Crystal	Space group	Case	experimental value	Functional	Remark	Result
Rh$_3$ScB$_2$	P6/mmm, No. 191	neutral Sc vacancy defect, 36-atom cell, chemical potentials of the pure elements	-	r2SCAN	-	energy of formation 3.69 eV
Nb$_2$ZrCN$_2$	P$\bar{3}$m1, No. 164	-	-	PET-OMat-S (machine-learned potential)	without LO-TO splitting	ω$_{max}$(Γ) 616 1/cm
ZnIr$_3$V$_2$	P4/mmm, No. 123	-	-	HSE06	-	average DOS within approximately ±0.4 eV of the Fermi level 0.642 states/eV per atom
Zn$_2$Ir$_3$Fe	Cmmm, No. 65	(010) facet, 6.3 Å slab	-	PBEsol+DMFT	-	largest screened d-shell local moment in the paramagnetic phase 2.584 μB; instantaneous d-shell moment (maximum over sites) 2.810 μB
Ag$_3$Au$_{12}$Pd	P4/mmm, No. 123	neutral Ag on the Au site (site 4 of 5), 32-atom supercell	-	rMGGAC	-	average DOS within approximately ±0.4 eV of the Fermi level 0.287 states/eV per atom
gamma-gallium selenide	-	substitutional Te on the Se site (site 2 of 2), 1/14 substitution	undoped GaSe (R3m): band gap 2.1 eV (Photoluminescence)	rev-vdW-DF2	-	computed maximum gap around the Fermi energy 0.616 eV; computed ε(lowest unoccupied) − ε(highest occupied) 0.616 eV
Co$_2$LaAsN	Cmcm, No. 63	(100) facet, 5.6 Å slab	-	r²SCAN+rVV10	-	magnetization M 0.46 μB per atom
Sr2CuO3	Immm	-	-	AM05	-	average DOS within approximately ±0.4 eV of the Fermi level 0.136 states/eV per atom
Cd3SSeTe	Cc	(010) surface, 7.5 Å film	-	r2SCAN	-	surface energy 0.30 J/m2
TiNb2C	P63/mmc	(10-10) surface, 10.6 Å film	-	HSE06	-	electron work function 3.28 eV
cobalt sulfarsenide	P2$_1$3, No. 198	-	-	revTPSS	-	E$_{onset}$ (α = 10 μm⁻¹) 1.459 eV; reflectance R at λ = 589 nm 53.58 %; n at 589 nm 5.066; k at 589 nm 2.619; n at 193 nm 1.284; k at 193 nm 2.065
potassium tetrafluoropalladate(II)	P4/mmm, No. 123	neutral F vacancy defect, 28-atom cell, chemical potentials of the pure elements	-	LDA	doubtful: it includes the strain energy of another functional's geometry	energy of formation 4.45 eV